compound, space group, system, theory, remark, theoretical E_g [eV], experimental value
strontium bismuth oxide Sr2Bi2O5, Pnma, -, RPBE, it relaxed far from the starting structure, 2.64, -
CsTmZnTe3, Cmcm, -, r2SCAN0, 4f levels left out, 3.05, -
Cs2ZnGe3Te8, P212121, on the r2SCAN+rVV10 structure, mBJ, -, 0.98, band gap = 1.07 eV (orthorhombic)
marcasite-type RuSb2, Pnnm, -, HSEsol, -, 0.46, band gap = 0.33 eV (electrical transport)